Computed values

## MnNi$_4$ (I4/mmm)
PET-OMat-S (machine-learned potential) results
Hill shear modulus: 93.60 GPa
Young's modulus (Voigt–Reuss–Hill average): 221.0 GPa
second-order elastic constant C$_{11}$: 252.1 GPa
second-order elastic constant C$_{12}$: -17.18 GPa
second-order elastic constant C$_{13}$: 90.76 GPa
second-order elastic constant C$_{33}$: 225.5 GPa
experiment: MnNi4 (alloy, Fm-3m): Young's modulus = 191 GPa (nanoindentation)

## ruthenium diselenide (Pnnm), in the unit cell of FeSe$_2$
PBEsol results
Hill shear modulus: 97.85 GPa
Young's modulus (Voigt–Reuss–Hill average): 260.9 GPa
Voigt-Reuss-Hill Poisson ratio ν$_{VRH}$: 0.333
longitudinal wave speed c$_L$ in a polycrystal: 6.593 km s⁻¹
transverse wave speed c$_T$ in a polycrystalline solid: 3.296 km s⁻¹

## Li$_2$O$_6$WZr (R3)
PET-OMat-S (machine-learned potential) results
Hill shear modulus: 81.29 GPa
Young's modulus (Voigt–Reuss–Hill average): 199.8 GPa
second-order elastic constant C$_{11}$: 219.3 GPa
second-order elastic constant C$_{12}$: 54.00 GPa
second-order elastic constant C$_{13}$: 82.51 GPa
second-order elastic constant C$_{33}$: 234.6 GPa

## In3P2Sb (Imm2)
PBE+D3(BJ) results
Hill shear modulus: 26.36 GPa
Young's modulus (Voigt–Reuss–Hill average): 68.26 GPa
Voigt-Reuss-Hill Poisson ratio ν$_{VRH}$: 0.295
Vickers hardness predicted by an empirical model: 3.980 GPa
longitudinal wave speed c$_L$ in a polycrystal: 4.214 km s⁻¹
transverse wave speed c$_T$ in a polycrystalline solid: 2.273 km s⁻¹